First-principles data

| Crystal | Symmetry | Case | Functional | Average volume per atom [Å³ per atom] | measured |
|---|---|---|---|---|---|
| zinc-blende Si0.5Ge0.5 | - | at p = 2 GPa | LDA | 20.3 | - |
| SnS2 | #180 | - | SevenNet-l3i5 (machine-learned potential) | 37.4 | - |
| Ge2Si3C3Sn2 | #156 | - | PBE | 17.2 | - |
| TiPt3S6Se2 | #156 | (0001) plane strained biaxially by -1.2% | GFN1-xTB (tight binding) | 16.9 | - |
| ordered W0.5Mo0.5Al5 | #149 | (10-10) plane strained biaxially by +2% | SevenNet-l3i5 (machine-learned potential) | 15.7 | - |
| wurtzite MgTe | - | (0001) plane strained biaxially by -2.4% | PBE | 33.4 | unstrained MgTe (P63mc): volume = 32.42 Å³/atom (diffraction) |
| Au | - | - | PBE | 17.9 | volume = 16.88 Å³/atom (293 K, diffraction) |
| ZnPt | Pm-3m | - | PBEsol | 13.9 | ZnPt (P4/mmm): volume = 14.40 Å³/atom (diffraction) |
| ordered Mg0.75Zn0.25O | #65 | (001) plane strained biaxially by +1.2% | PBE | 9.9 | - |
| Zn5HgTe6 | P3m1 | - | LDA | 27.7 | - |
| In3Cu5O4 | C2 | - | PBEsol | 15.7 | - |
| ZrPtS4 | #10 | - | vdW-DF-cx | 19.6 | - |
| CdI2-type CoBr2 | - | ferromagnetic (0001) planes stacked antiferromagnetically | LDA | 20.2 | - |
| CuPt-ordered Ga0.5In0.5Sb | #160 | - | LDA | 30.7 | - |
| cubic Laves phase ZrNi2 | - | at p = 1.5 GPa | EAM (force field) | 13.3 | ZrNi2 (Fd-3m) at ambient pressure: volume = 13.84 Å³/atom (diffraction) |
| ScFe2 | #227 | - | PET-OMat-S (machine-learned potential) | 14.0 | volume = 14.53 Å³/atom (diffraction) |